* CoPrSi [P4/nmm]: r2SCAN meta-GGA avg. Bader charge (Pr) 1.25 e, avg. Bader charge (Co) -0.56 e, avg. Bader charge (Si) -0.69 e
* τ-boride B6Hf2Ni21: r2SCAN meta-GGA avg. Bader charge (Hf) 1.70 e, avg. Bader charge (Ni) -0.08 e, avg. Bader charge (B) -0.29 e
* H18I6N6Ni [C2/c]: r2SCAN+U+rVV10 electric field gradient (EFG) V_zz at nickel nuclei 1.31 ×10²¹ V/m², asymmetry parameter of the electric field gradient at Ni 0.02, magnitude of the Ni quadrupole coupling constant 5.12 MHz, position of the highest-frequency peak in the nickel NQR spectrum 2.56 MHz
* C14H18Cl2HgN2 [P-4b2]: r2SCAN+rVV10 energy separation ΔE to the next valence band 0.00 eV
* F2O4V3 [P-1]: r2SCAN+U number of electrons in occupied 3d states per V atom 3.0, occupied V 3d band center relative to the valence band maximum -2.99 eV, number of electrons in occupied 2p states per O atom 4.9, occupied O 2p band center relative to the valence band maximum -4.31 eV, number of electrons in occupied 2p states per F atom 5.6, occupied F 2p band center relative to the valence band maximum -6.55 eV
* Pd2Se3 [R-3c]: r2SCAN meta-GGA hyperbolic bandwidth 0.00 eV, average interband contribution to Im(ε) in the 800–2500 nm range 41
* Ba3O13P4 [P1]: r2SCAN meta-GGA atomic volume 15 Å3/atom; vs lab value: Ba3O13P4 (P-1): volume = 15.02 Å³/atom (293 K, diffraction)
* ordered TiI0.5Br1.5 [Pmn2_1]: r2SCAN+U+rVV10 hole mass along the a-axis 4.6 m_0, hole effective mass along b 8.0 m_0
* LaSb2Se6Tl3 [C2/m]: r2SCAN+rVV10 magnitude of the Sb quadrupole coupling constant 27.1 MHz, position of the highest-frequency peak in the antimony NQR spectrum 7.96 MHz
* RhSn2Zr6 [P-62m]: r2SCAN meta-GGA C_abs/V of a small sphere in water (400–700 nm) 16 μm²/μm³, C_abs/V of a small sphere in water (700–1350 nm) 5.0 μm²/μm³
* C16H14IN3O2 [P1]: HSE06 hybrid DFT calculated E_g (direct) 3.98 eV, calculated fundamental gap including spin–orbit effects 3.93 eV, calculated lowest direct bandgap including spin-orbit interaction 3.95 eV
* HoZrSb [I4/mmm]: r2SCAN+rVV10 C_abs/V of a small sphere in water (400–700 nm) 16 μm²/μm³, C_abs/V of a small sphere in water (700–1350 nm) 7.9 μm²/μm³